First-principles data

compound	space group	case	experiment	functional	remark	computed band gap [eV]
As2 Ga2 In2 P1 Sb1	C2, No. 5	-	-	PBE+D3	-	0.0
Hg2NI	R3m	at 2 GPa	-	HSEsol	-	0.0
Pt2Mo-type VNi2	Immm	+4.5% uniaxial strain along [100], other dimensions held	-	DFT-LDA	-	0.0
Cd6S3Se2Te	Cm	-1% uniaxial strain along [001]	-	PBE+D4	-	0.5
hexagonal WC	P-6m2	-4.5% biaxial strain in the (0001) plane	unstrained WC (P-6m2): band gap = 0 eV (a metal, no gap)	DFT (r2SCAN)	-	0.0
PdSn	P63/mmc	-	PdSn (B31, Pnma): band gap = 0 eV (a metal, no gap)	DFT (PBEsol)	-	0.0
Mg4Ta2Se9	P-3c1	-	-	HSE06@PBE	-	1.4
Cd1 Cu1 O3 Sn1	Pmm2, No. 25	-	-	DFT (PBE)	-	0.0
GeSnSeTe	P-6m2	-	-	HSEsol	-	0.7
antifluorite K2O	Fm-3m, No. 225	-	-	hybrid DFT (HSE06)	-	3.2
Ba2 Ca1 O6 W1	I4/m, No. 87	-	band gap = 3.6 eV (powder, diffuse reflectance)	DFT-LDA	-	2.7
Al1 N7 Sc4 Y2	Imm2, No. 44	+3% uniaxial strain along [100], other dimensions held	-	DFT (PBE)	-	0.3
clinopyroxene MgGeO3	-	+1.2% uniaxial strain along [001]	unstrained MgGeO3 (Pbca): optical gap = 5.68 eV (polycrystal, 295 K, diffuse reflectance)	DFT (PBE)	-	2.7
Sb2 Se1 Te1	P3m1, No. 156	-	-	HSEsol	doubtful: the step to a band edge, which was taken from another method's bands, may not hold here	0.2
Au5 V4	I4/mmm, No. 139	-	-	DFT (PBEsol)	-	0.0
ZrNCl	-	sheet, +1.5% uniaxial strain in its plane, at right angles to a shortest lattice vector, other dimensions held	-	PBE0@PBE	-	3.8